Simulation summary

mBEEF run on Cr3Co (No. 223), +1.6% [001] uniaxial strain finished: net magnetic moment μ = 0.67 μB/atom
HSE06 run on SiO2 (P6322), -1.6% uniaxial strain along [0001] finished: mean atomic volume = 15.9 A^3/atom [expt.: unstrained SiO2 (P3221): volume = 12.56 Å³/atom (298 K, diffraction)]